## La2Al3Ge in P-6m2
PBEsol results
(ρλ)_c: 26.20 10⁻¹⁶ Ω m²

## SrRh2As2 in P3_221
PET-MAD-S 1.6 (machine-learned potential) results
C44: 41.76 GPa
Poisson's ratio (Voigt–Reuss–Hill average): 0.354
longitudinal wave velocity of the polycrystalline aggregate: 4.469 km/s
v_t (polycrystal): 2.125 km/s
elastic-constant Debye temperature T_D: 259.4 K

## GaInB3As5 in Cm
AM05 results
remark: doubtful: it includes the strain energy of another functional's geometry
ΔH_mix relative to GaB4As5 (Cm) and GaIn4As5 (Cm): 114.0 meV/atom

## Zn2OS in I-42d
PBEsol results
m_e*: 0.15 m₀

## AlIn3NP3 in Cm
PBE0 results
calculated E_g: 1.11 eV

## Sr2La2O2Te3 in C2/m
r2SCAN results
hole effective mass (harmonic mean over directions): 0.431 m₀

## MgGa2SnO6 in P-3m1
r2SCAN+D3(BJ) results
remark: doubtful: two programs disagree under rVV10
hole effective mass (harmonic mean over directions): 1.318 m₀

## ordered Mg0.5Hg0.5S in P3m1
HSE06 results
calculated smallest valence-to-conduction band gap at the same k-point: 1.510 eV

## Ti3Ag in Pm-3n, (001) biaxial strain, ε_∥ = -3%, ε_⊥ = 0
PBEsol results
density of states within about 0.2 eV of the Fermi energy: 1.119 states/eV per atom
total energy per atom referenced to zero strain: 31.39 meV/atom
mean in-plane normal stress in the tension-positive convention: -11.16 GPa

## Sr2K2NiO2S2 in I4/mmm
HISS results
remark: doubtful
calculated E_g: 1.78 eV

## InYScAl in F-43m
HSE06 results
formation energy from the elements: -0.47 eV per atom

## Sr2PdAg in R3m
r2SCAN+D3(BJ) results
atomic volume: 34.3 A^3/atom

## GaAl2N3 in P31m
HSE06 results
calculated E_g: 4.75 eV
measured: GaAl2N3 (alloy, P63mc): band gap = 4.87 eV (film, optical transmittance and reflectance)

## orthorhombic MgSiN2, under biaxial strain of +1.6% in the (001) plane
WC results
calculated E_g: 3.92 eV
measured: unstrained MgSiN2 (Pna21): band gap = 5.6 eV (X-ray emission and absorption)

## TaRu3Al2 in P4/mmm
HISS results
C33: 470.0 GPa
C44: 121.5 GPa
Poisson's ratio (Voigt–Reuss–Hill average): 0.256
longitudinal wave velocity of the polycrystalline aggregate: 6.481 km/s
v_t (polycrystal): 3.710 km/s
elastic-constant Debye temperature T_D: 510.1 K

## Zn2ScSn in P4/mmm
PBEsol results
atomic volume: 17.8 A^3/atom

## Ta2NbB6 in P6/mmm
HSE06 results
density of states within about 0.2 eV of the Fermi energy: 0.279 states/eV per atom

## Rb3CdH5 in I4/mcm, +2.4% biaxial strain in the (001) plane
SCAN+rVV10 results
calculated smallest valence-to-conduction band gap at the same k-point: 3.603 eV

## beta-MoGe2, -0.8% [001] uniaxial strain
r2SCAN results
average transverse strain: 0.151 %

## LiAgP2 in C2/m
PET-MAD-S 1.6 (machine-learned potential) results
remark: without LO-TO splitting
highest-frequency Γ mode without LO–TO splitting: 484 cm⁻¹

## fcc Cu, +2% [110] uniaxial strain
LDA results
density of states within about 0.2 eV of the Fermi energy: 0.277 states/eV per atom
Fermi-surface average of v_F: 11.53 10⁵ m/s
Drude plasma energy ħω_p averaged over directions: 9.454 eV
directionally averaged resistivity–mean free path product: 6.373 10⁻¹⁶ Ω m²
total energy per atom referenced to zero strain: 2.296 meV/atom
longitudinal stress in uniaxial tension (+) or compression (−): 3.358 GPa
measured: unstrained Cu (Fm-3m): plasma energy = 8.8 eV (Drude fit to optical data)

## NbMo2Rh in Ama2
HSE06 results
atomic volume: 15.6 A^3/atom

## BaMgCu2Si2 in P-3m1
PBEsol results
density of states within about 0.2 eV of the Fermi energy: 0.476 states/eV per atom
Hill shear modulus: 47.33 GPa
Young's modulus E in the Hill approximation: 117.0 GPa
C11: 158.6 GPa
C12: 44.26 GPa
C13: 36.77 GPa

## Ba6BiSb2Br3 in C2/m
PBEsol results
K_0: 22 GPa